First-principles data

* ordered BaS0.25Se0.75 [Cmmm], +2.4% biaxial strain parallel to (100): r2SCAN+SOC V/N 36.9 Å^3/atom
* NiO [P4_2/mmc]: PBEsol V/N 9.6 Å^3/atom; vs experiment: NiO (Fm-3m): volume = 9.11 Å³/atom (diffraction)
* TiW [P2_1/m]: MACE-MPA-0 (machine-learned potential) V/N 16.2 Å^3/atom
* BaPdO3 [P6_3mc], ε_[11-20] = +2.4%, uniaxial: r2SCAN+D3(BJ)-ATM+SOC V/N 15.1 Å^3/atom
* Ba2Zn3CdO6 [C2]: r2SCAN V/N 14.0 Å^3/atom
* wurtzite ZnS [P6_3mc], ε_[1-100] = -1.5%, uniaxial: r2SCAN V/N 19.4 Å^3/atom; vs experiment: unstrained ZnS (P63mc): volume = 19.81 Å³/atom (diffraction)
* SrGa2P2 [R-3m]: SOGGA11 V/N 23.0 Å^3/atom
* BaSr2Zn3O6 [C2], external pressure of 3 GPa: BEEF-vdW V/N 16.0 Å^3/atom
* LaCuSi [I-4m2]: vdW-DF2 V/N 23.1 Å^3/atom; vs experiment: LaCuSi (P63/mmc): volume = 21.41 Å³/atom (diffraction)
* In5Ga2P5As2 [R3m], external pressure of 3 GPa: PET-OMat-S (machine-learned potential) V/N 24.5 Å^3/atom
* YZrB4 [P6/mmm]: PET-OMat-S (machine-learned potential) V/N 11.1 Å^3/atom
* Ca2RhZn3 [R-3m]: rVV10 V/N 19.3 Å^3/atom
* Rb4Au4Se2TeS [Imm2]: HSE06 V/N 35.3 Å^3/atom
* SbTeS [P-1]: PET-OMAD-S+D3(BJ) (machine-learned potential) V/N 25.2 Å^3/atom
* TiSi3C4 [Pmm2], -0.5% biaxial strain parallel to (001): SevenNet-l3i5 (machine-learned potential) V/N 10.9 Å^3/atom
* 2H-SiC: PBEsol+D3(BJ) V/N 10.3 Å^3/atom; vs experiment: volume = 10.34 Å³/atom (diffraction)
* Na3As [Pm-3m]: r2SCAN V/N 44.2 Å^3/atom; vs experiment: Na3As (P63/mmc): volume = 25.17 Å³/atom (diffraction)
* Mg5CdTe3Se3 [Pmm2]: PET-OMat-S (machine-learned potential) V/N 24.2 Å^3/atom
* MgHg2O3 [Immm]: N12 V/N 13.0 Å^3/atom
* MgTe [R-3m], -2% uniaxial strain along [11-20]: r2SCAN+D3(BJ) V/N 32.6 Å^3/atom; vs experiment: unstrained MgTe (P63mc): volume = 32.42 Å³/atom (diffraction)
* Rb3AuSeS [R3c]: PET-OMAD-S (machine-learned potential) V/N 36.4 Å^3/atom
* ZnGeN2 [R3m]: rev-vdW-DF2 V/N 11.7 Å^3/atom; vs experiment: ZnGeN2 (Pna21): volume = 11.40 Å³/atom (diffraction)
* LiZrNO [Pmmn]: OFR2 V/N 10.8 Å^3/atom
* Sr2Rh [Fm-3m]: rev-vdW-DF2 V/N 31.9 Å^3/atom
* Mo2Ag2Cu [I4mm], external pressure of 8 GPa: r2SCAN V/N 14.6 Å^3/atom
* Ga2Al3P4As [Imm2], external pressure of 2 GPa: GFN1-xTB (tight binding) V/N 21.3 Å^3/atom
* NbPd [Pmma]: PBEsol V/N 15.8 Å^3/atom
* ferroelectric LiNbO3 [R3c], +1% biaxial strain parallel to (11-20): PBEsol V/N 10.7 Å^3/atom; vs experiment: unstrained LiNbO3 (R3c): volume = 10.55 Å³/atom (diffraction)
* HgBe2S2Se [R3m]: r2SCAN V/N 18.6 Å^3/atom
* Hf3ZrAu4Al4 [Imm2]: r2SCAN V/N 18.1 Å^3/atom
* WNi3 [Pm-3n]: PBEsol V/N 11.7 Å^3/atom
* In4AsBi3 [P-43m]: rev-vdW-DF2 V/N 36.6 Å^3/atom